When LaAlTa<sub>2</sub>O<sub>8</sub> (space group P2/m) is calculated with DFT-PBEsol, the minimum optical phonon frequency ω<sub>min</sub> at the Γ point (imaginary modes negative) is 28.40 cm⁻¹, the ε<sub>∞</sub> (isotropic average) is 5.006 and the mean long-wavelength refractive index is 2.237.

We ran DFT-PBEsol on Sr<sub>2</sub>YLaIr (space group P4/mmm) and found that its stiffness matrix element C33 is 104.5 GPa, its stiffness matrix element C44 is 16.17 GPa, its direction-averaged ω<sub>p</sub> is 2.366 eV, its basal-plane Drude plasma energy ħω_p is 2.340 eV, its ω<sub>p</sub> ∥ c is 2.416 eV and its direction-averaged ρλ is 31.24 10⁻¹⁶ Ω m².

We ran DFT (r2SCAN) on Cu<sub>2</sub>B<sub>2</sub>S<sub>3</sub>Se (space group C2) ((001) in-plane biaxial strain of +2%) and found that its energy difference ΔE with respect to the unstrained lattice is 7.579 meV atom⁻¹ and its ⟨σ<sub>∥</sub>⟩ (tension positive) is 4.045 GPa.

We ran DFT (r2SCAN) on W<sub>4</sub>Si<sub>3</sub>Ge<sub>5</sub> (space group Imm2) (15 GPa) and found that its calculated bandgap energy is 0.0 eV.

We ran DFT-PBEsol on Pd6In3Tl2Ga (space group Cmmm) and found that its electronic DOS in a window of about ±0.4 eV centered on the Fermi energy is 0.348 states/eV per atom.

When EuPtSn2Si (space group I4mm) is calculated with DFT-PBEsol, the near-E<sub>F</sub> spin polarization is 56.51 %, the Voigt–Reuss–Hill shear modulus is 31.97 GPa, the Hill-averaged Young's modulus is 85.26 GPa, the stiffness matrix element C11 is 123.5 GPa, the stiffness matrix element C12 is 56.60 GPa and the stiffness matrix element C13 is 70.00 GPa.

We ran DFT (r2SCAN) on NbWC (space group P3m1) and found that its volume is 13 Å3/atom.

When VCr3Se5S (space group P1) is calculated with DFT (r2SCAN), the calculated bandgap energy is 0.2 eV.

We ran PET-MAD-S 1.6 (machine-learned potential) on TiNb<sub>2</sub>TaC<sub>4</sub> (space group Pmmm) and found that its bulk modulus B is 241 GPa.

We ran PET-MAD-S 1.6+D3(BJ) (machine-learned potential) on In<sub>3</sub>Bi<sub>3</sub>S<sub>2</sub>Se<sub>2</sub>Te<sub>5</sub> (space group Cm) and found that its formation energy is -0.4 eV/atom.

When L12 NbIr<sub>3</sub> ([111] axis strained uniaxially by +1%) is calculated with SCAN, the volume is 14 Å3/atom. Measurements on unstrained NbIr3 (Pm-3m) find a volume of 14.75 Å³/atom (diffraction).

We ran HSEsol on B2 ZrCo (remark: not the ground state) and found that its volume is 16 Å3/atom. When ZrCo (Pm-3m) is measured, the volume is 16.29 Å³/atom (diffraction).

When Sc<sub>2</sub>AgSn (space group Fm-3m) is calculated with r2SCAN-L, the electronic DOS in a window of about ±0.2 eV centered on the Fermi energy is 1.090 states/eV per atom and the avg. Fermi velocity v<sub>F</sub> is 1.847 10⁵ m/s.

When Cd<sub>2</sub>MgZn<sub>3</sub>Se<sub>6</sub> (space group P1) (with the lattice vectors of Cd<sub>2</sub>MgZn<sub>3</sub>S<sub>6</sub>) is calculated with r2SCAN+D3(BJ), the calculated bandgap energy is 2.2 eV.

When Sb<sub>2</sub>S<sub>2</sub>Te (space group Cm) is calculated with r2SCAN0, the calculated bandgap energy is 1.4 eV.

When TaRuCo (space group P63/mmc) (-3% uniaxial strain along [0001]) is calculated with DFT (r2SCAN), the volume is 13 Å3/atom.

When Cd<sub>2</sub>GeTe<sub>4</sub> (space group I-4) is calculated with DFT-PBEsol, the hole effective mass m<sub>h</sub>* harmonically averaged over directions is 0.139 m₀, the Voigt–Reuss–Hill shear modulus is 15.72 GPa, the Hill-averaged Young's modulus is 40.33 GPa, the stiffness matrix element C11 is 48.21 GPa and the stiffness matrix element C12 is 29.96 GPa.

When Pt<sub>4</sub>TeS<sub>3</sub> (space group Pm) is calculated with hybrid DFT (HSE06), the calculated bandgap energy is 0.0 eV.

When AgPN2 (space group I-42d) (at 4 GPa) is calculated with DFT-PBEsol, the volume is 11 Å3/atom.

We ran hybrid DFT (HSE06) on Rb<sub>2</sub>CrBr<sub>4</sub> (space group I4/mmm) (remark: doubtful) and found that its calculated bandgap energy is 0.7 eV.

When Pb<sub>3</sub>CdSSe<sub>3</sub> (space group Imm2) ((001) in-plane biaxial strain of +1%) is calculated with rVV10, the energy difference ΔE with respect to the unstrained lattice is 2.137 meV atom⁻¹ and the ⟨σ<sub>∥</sub>⟩ (tension positive) is 1.197 GPa.

We ran DFT (LDA) on Ti<sub>2</sub>Pt<sub>2</sub>GeSn (space group R3m) and found that its volume is 18 Å3/atom.

We ran DFT-PBEsol on HgPbS (space group Pmn2<sub>1</sub>) (remark: without LO-TO splitting) and found that its highest Γ-point phonon frequency is 201 cm⁻¹.

When SiC (space group P-6m2) is calculated with HSE12, the calculated smallest direct gap is 3.081 eV. Experiment gives SiC (cubic, F-43m) a smallest direct gap of 6.0 eV (300 K).